Computed values

According to r²SCANh, alpha-potassium nitrate [Pnma] (remark: of the electrons alone, at long wavelengths) has a refractive index of 1.43 and a birefringence of 0.156. In experiments on KNO3 (Pnma), the refractive index is 1.335 (at 589 nm, lower of two listed indices) and the size of the birefringence is 0.172 (niter, single crystal, at 589 nm).

According to RPBE, BiNbO4 [Pnna] (remark: of the electrons alone, at long wavelengths) has a refractive index of 2.36 and a birefringence of 0.0939.

At the r²SCAN with independent particles and r²SCAN's gap, at long wavelengths level, rock-salt sodium chloride (structure from r2SCAN relaxation) shows a refractive index of 1.61 and a birefringence of 0.000. Measurements on NaCl (Fm-3m) find a refractive index of 1.544 (halite, cubic, at 589 nm).

According to r²SCAN, cubic potassium zinc fluoride (remark: of the electrons alone, at long wavelengths) has a refractive index of 1.51 and a birefringence of 0.000. Experiment gives it a refractive index of 1.53 (at 589 nm).

At the r²SCAN with independent particles and HSE06's gap, at 589 nm level, rutile magnesium fluoride [P4₂/mnm] (structure from r2SCAN relaxation) shows a refractive index of 1.38 and a birefringence of 0.0129. In the lab, it shows a refractive index of 1.35 (at 4300 nm, Irtran-1) and a size of the birefringence of 0.012 (single crystal, green light, optically positive).

According to HSE06+D3, sodium sulfate-V (remark: of the electrons alone, at long wavelengths) has a refractive index of 1.47 and a birefringence of 0.0147. Experiment gives it a refractive index of 1.484 (orthorhombic) and a size of the birefringence of 0.013 (thenardite).

At the r²SCAN level, cubic sodium tungstate (remark: of the electrons alone, at long wavelengths) shows a refractive index of 1.65 and a birefringence of 0.000. In experiments on it, the refractive index is 1.679 (powder, at 589 nm, grain immersion).

According to HSE06, orthoferrite ytterbium ferrite [Pnma] (remark: of the electrons alone, at long wavelengths) has a refractive index of 2.24 and a birefringence of 0.0413. When YbFeO3 (Pnma) is measured, the size of the birefringence is 0.042 (orthorhombic perovskite, at 633 nm).

At the B3LYP level, scheelite-type potassium periodate (remark: of the electrons alone, at long wavelengths) shows a refractive index of 1.57 and a birefringence of 0.0220. In the lab, KIO4 (I41/a) shows a refractive index of 1.6205 (tetragonal, at 589 nm).

At the r²SCAN level, orthorhombic InI (indium(I) iodide) [Cmcm] (using the r2SCAN-rVV10 relaxed structure) (remark: of the electrons alone, at long wavelengths) shows a refractive index of 3.02 and a birefringence of 0.269.

At the B3LYP level, magnesite (MgCO3) [R-3c] (remark: of the electrons alone, at long wavelengths) shows a refractive index of 1.61 and a birefringence of 0.173. Measurements on it find a refractive index of 1.65 (magnesite, orientation-averaged, visible, relative to air) and a size of the birefringence of 0.191 (magnesite, at 589 nm, uniaxial negative).

At the HSE06 level, CaFeSi₂O₆ hedenbergite (remark: of the electrons alone, at long wavelengths) shows a refractive index of 1.73 and a birefringence of 0.0287. Experimentally, it has a refractive index of 1.7265 (hedenbergite, at 589 nm) and a size of the birefringence of 0.027 (hedenbergite, at 589 nm).

According to PBE, kyawthuite (bismuth antimonate) [C2/c] (remark: of the electrons alone, at long wavelengths) has a refractive index of 2.35 and a birefringence of 0.159.

According to r²SCAN+U with independent particles and HSE06's gap, at 589 nm, Ba3Cr2O8 [R-3m] (on the r2SCAN+U structure) has a refractive index of 2.17 and a birefringence of 0.0716.

At the revPBE+D3 level, trirutile-type magnesium tantalate (remark: of the electrons alone, at long wavelengths) shows a refractive index of 2.24 and a birefringence of 0.102. As measured, MgTa2O6 (P42/mnm) has a refractive index of 2.07 (in the basal plane, direct focusing in a polarizing microscope).

At the HSE06 level, mullite-type BiMn₂O₅ (geometry optimized at the r²SCAN-D4 level) (remark: on the structure from r²SCAN+D4, of the electrons alone, at long wavelengths) shows a refractive index of 2.52 and a birefringence of 0.260.